Computed values

Formula, Symmetry, System, measured, Theory, Remark, Calculated bandgap [eV]
In₃Al₂N₄As, "R3m, no. 160", -, -, HSE, -, 0.0
YNi₂Ga, -, "(11-20) film, approximately 12 Å thick, indexed in the ordered unit cell, with In on the outermost Ga sites", -, MVS, -, 0.0
(010)-oriented Sn₆SSe₅ surface, "C2/m, no. 12", film thickness 18.9 Å, -, HISS, -, 0.0
RbBS₂, -, "(11-20) film, approx. thickness 8 Å, K instead of the outermost Rb", -, sX-LDA, -, 3.5
PbBiO2F, P21/m, "(100) surface, 12.3 Å film", -, HSE, -, 3.8
(010)-oriented Pd₃Te₂ surface, "Ibam, no. 72", film thickness 10.9 Å, -, HSE, -, 0.0
Mo₂Cr₃C₂, "C2/m, no. 12", -, -, GGA-PBEsol, -, 0.0
Sc₂HfGe₂, "P4/mbm, no. 127", -, -, r2SCAN+SOC, -, 0.0
V₂TiGa₂, "P4/mbm, no. 127", -, -, MVS, -, 0.0
RaTe, -, "(110) film, approx. thickness 13 Å, Ba instead of the outermost Ra", -, HSE, -, 2.0
(101)-oriented Ca₄InSb surface, "P4/mmm, no. 123", film thickness 12.9 Å, -, r²SCAN, -, 0.2
(010)-oriented ordered Cd₀.₈Hg₀.₂S₀.₈Se₀.₂ surface, "Imm2, no. 44", film thickness 6.3 Å, -, HSE, -, 2.1
(110)-oriented V₄WIr₅ surface, "P4/mmm, no. 123", film thickness 7.7 Å, -, HSE, -, 0.0
(010)-oriented Sc₅SeS₅ surface, "P1̄, no. 2", film thickness 10.9 Å, -, r²SCAN, -, 0.0
LiZrSe2, P-3m1, -, -, DFT-LDA, -, 0.0
(110)-oriented Mn₂AlSi surface, "P4/mmm, no. 123", film thickness 6.1 Å, -, HISS, -, 0.0
CuGa2AsTe2, I-4m2, "(100) surface, 8.3 Å film", -, GGA-PBEsol, doubtful: the gap is so narrow that the bands may be crossed or inverted, 0.0
LaSnSe, I4/mmm, "(100) surface, 8.4 Å film", -, GGA-PBEsol, -, 0.0
Cd4HgS3Te2, Cm, "(010) surface, 6.5 Å film", -, HISS, -, 2.6
La2SeSTe4, Amm2, "sheet, 1 layer", -, r2SCAN+D3(BJ), -, 0.0
SiSbTe₃, "R3̄, no. 148", -, "band gap = 0.6 eV (powder, optical absorption edge)", HSE12s, -, 0.9
HfTiCu, P4/mmm, "(101) surface, 11.7 Å film", -, r²SCAN, -, 0.0
(010)-oriented ordered Cd₀.₅Zn₀.₅S surface, "Cm, no. 8", film thickness 3.9 Å, -, r²SCAN, -, 2.8
(100)-oriented SrAuIn surface, "Pnma, no. 62", film thickness 11.5 Å, -, HSE, -, 0.0
(010)-oriented Nb₈Fe surface, "Fmmm, no. 69", film thickness 19.4 Å, -, HSE, -, 0.0
In3Al2P3Sb2, R3m, "(11-20) surface, 8.4 Å film", -, HSE, -, 1.6
(001)-oriented Rh₈Ni surface, "I4/mmm, no. 139", film thickness 5.6 Å, -, HISS, -, 0.0
(010)-oriented ordered Ta₀.₅Nb₀.₅Mo surface, "Cmm2, no. 35", film thickness 9.2 Å, -, DFT-LDA, -, 0.0
(100)-oriented Rh₂Pt surface, "I4/mmm, no. 139", film thickness 5.4 Å, -, HSE, -, 0.0
(101̄0)-oriented Mg₆Pt₂Ag surface, "P3̄m1, no. 164", film thickness 4.0 Å, -, HSE12, -, 0.0
FrLuS2, R-3m, -, -, HSE, -, 3.0
(001)-oriented Ti₃Ni surface, "Cmcm, no. 63", film thickness 6.1 Å, -, HSE12s, -, 0.0